Calculated properties

DFT (PBE) predicts that HfSi₄C₅ (I4̄m2, no. 119) has a mean electron mass of 0.31 m_e.
DFT (PBEsol) gives Ta₄InTe₄Se₄ (F4̄3m, no. 216) an energy of formation of -0.6 eV/atom.
r²SCAN+D3(BJ)-ATM predicts that La₂YAl₃O₉ (P3̄m1, no. 164) (uniaxial strain ∥ [112̄0]: +1.6%, transverse dimensions constant) has a mean electron mass of 0.53 m_e.
MACE-MPA-0+D3(BJ) (machine-learned potential) gives InGaSeTe (R3m) an elastic constant C44 of 9.87 GPa and a Poisson's ratio (Hill average) of 0.277.
WC predicts that VWO₅ (I4mm, no. 107) (using the HfWO₅ cell parameters) has a density of states within about 0.2 eV of the Fermi level of 0.342 states/eV per atom, a spin polarisation near the Fermi level of 82.56 % and a largest spin moment on one atom of 0.898 μB.
PET-OMAD-S (machine-learned potential) predicts that ScTaCdAs (Pmmn) has an energy of formation of -0.2 eV/atom.
mBJ predicts that ordered W₀.₅Mo₀.₅O₃ (P4cc, no. 103) ((001) biaxial strain, ε = -1.5%) (remark: doubtful) has a mean electron mass of 0.40 m_e.
In the lab, GaAs (F-43m) shows a bulk modulus of 75.5 GPa. DFT (PBE) gives zinc-blende GaAs (F4̄3m, no. 216) a bulk modulus of 61 GPa.
r2SCAN meta-GGA gives Hf₅Pt₃Si₈ (Pm, no. 6) (using the Ti₅Pt₃Si₈ cell parameters) a calculated band gap of 0.0 eV.
DFT (PBEsol) predicts that ordered CdS₀.₂₅Se₀.₂₅Te₀.₅ (Pm, no. 6) ((001) biaxial strain, ε = -1.2%) has a lattice constant a of 7.122 Å, a lattice constant b of 4.348 Å, a lattice constant c of 7.721 Å, a density of 5.667 g/cm³, a mean distance to the nearest neighbour of 2.619 Å and a shortest distance from Cd to its first shell of neighbours of 2.516 Å.
DFT (PBEsol) predicts that ordered Sc₀.₅Al₀.₅N (P4/mmm, no. 123) (remark: without LO-TO splitting) has a top optical phonon of 633 cm-1.
DFT (PBEsol) predicts that α-LiAlO₂ (R3̄m, no. 166) ((0001) biaxial strain, ε = -1.2%) has an energy relative to the unstrained cell of 3.988 meV/atom and a mean in-plane stress, positive in tension of -6.236 GPa.
DFT-LDA predicts that Al₃P₂As (Cm, no. 8) (using the Ga₃P₂As cell parameters) has a calculated band gap of 1.7 eV.
DFT (PBE) gives TaNb₂VO₁₀ (Pm, no. 6) (remark: doubtful) a mean electron mass of 1.08 m_e.
DFT (PBE) predicts that Fe₂CoAs₃ (Pm, no. 6) has a lattice constant a of 5.319 Å, a lattice constant b of 3.402 Å, a lattice constant c of 17.78 Å and a β of the conventional cell of 90.40 °.
rigid-ion Morse (force field) gives stishovite (SiO₂) (P4₂/mnm, no. 136) an energy relative to the C2/c structure of 213.2 meV/atom.
MACE-MPA-0 (machine-learned potential) predicts that CrVO2S2 (Cmmm) has a bulk modulus of 114 GPa.
DFT (PBEsol) predicts that PbGeSiN₄ (Pm, no. 6) (using the SnGeSiN₄ cell parameters) has a mean distance to the nearest neighbour of 1.867 Å and a mean distance from the Pb site to its 4 nearest neighbours of 2.122 Å.
DFT (PBE) gives ordered CsPbCl₁.₅I₁.₅ (P4̄m2, no. 115) a hole mass (harmonic mean over directions) of 0.266 m_e.
MACE-MPA-0 (machine-learned potential) predicts that Al₄GeO₈ (C2/m, no. 12) (remark: without LO-TO splitting) has a top optical phonon of 835 cm-1.
r2SCAN meta-GGA gives ordered Mg₀.₂Hg₀.₄Zn₀.₄S (Imm2, no. 44) a mean electron mass of 0.17 m_e.
Experimentally, unstrained PtBi2 (Pa-3) has a volume of 25.09 Å³/atom (diffraction). DFT (PBE) gives PtBi2 (P31m) (+1.2% biaxial strain in the (0001) plane) a volume of 27 Å³/atom.
SevenNet-0 (machine-learned potential) predicts that Fe₁₃Co₃ (P4/mmm, no. 123) ((001) biaxial strain, ε = +3%) has a volume of 12 Å³/atom.
Experimentally, unstrained GaN (P63mc) has a volume of 11.52 Å³/atom (diffraction). DFT (PBEsol) predicts that wurtzite GaN (P63mc) (+1% biaxial strain in the (0001) plane) has a volume of 12 Å³/atom.